Simulation summary

GeSc2Se2Te2 in I-4m2 (at 1 GPa) was studied in MACE-MPA-0 (machine-learned potential), where its average volume per atom equals 26.2 Å^3/atom.

3R-gallium selenide (under biaxial strain of +1.5% in the (0001) plane) was studied in rVV10 (remark: without LO-TO splitting), where its top zone-centre optical mode equals 281 cm^-1. Experiment gives unstrained GaSe (γ, R3m) a highest zone-centre phonon of 307.4 cm⁻¹ (single crystal, 298 K, A1 mode, Raman scattering).

Within PBEsol0, Sc3GaO6 in R3 (+3% biaxial strain in the (11-20) plane) is found to have a calculated energy band gap of 6.52 eV.

cubic double perovskite strontium nickel tungstate was studied in PBEsol, where its ΔHf equals -2.37 eV per atom.

ε-tantalum nitride in P-62m, #189 was studied in rVV10, where its density of electronic states g(E) within roughly 0.2 eV on either side of the Fermi level equals 0.091 states/eV per atom.

face-centered cubic gold was studied in r2SCAN, where its average volume per atom equals 17.6 Å^3/atom. As measured, it has a volume of 16.88 Å³/atom (293 K, diffraction).

Within MACE-MPA-0 (machine-learned potential), MoCrN in P4/nmm (remark: without LO-TO splitting) is found to have a top zone-centre optical mode of 517 cm^-1.

tetragonal Fe2Co3Ni3 in P4mm, #99 was studied in PBEsol, where its average volume per atom equals 10.6 Å^3/atom.

Within PBE, monoclinic GaCu2InO4 in P2/m, #10 is found to have a G_VRH of 44.85 GPa, a VRH-averaged elastic modulus E of 120.8 GPa, a νH of 0.347, a longitudinal acoustic velocity (polycrystalline average) of 5.615 km s⁻¹ and a transverse sound velocity vt of the polycrystalline aggregate of 2.716 km s⁻¹.

Within GFN1-xTB (tight binding), SiGe in C2/c (at 2 GPa) is found to have an average volume per atom of 22.6 Å^3/atom.

tetragonal Pb2HfTiO6 in I4mm, #107 (pressure: 7.5 GPa) was studied in rev-vdW-DF2, where its calculated minimum direct band gap equals 2.493 eV.

Within PBE, cubic Mn6Ni16As7 in Fm-3m, #225 is found to have a calculated k-mesh bandgap (can be wider than the actual bandgap, values under 0.1 eV given as 0) of 0.00 eV.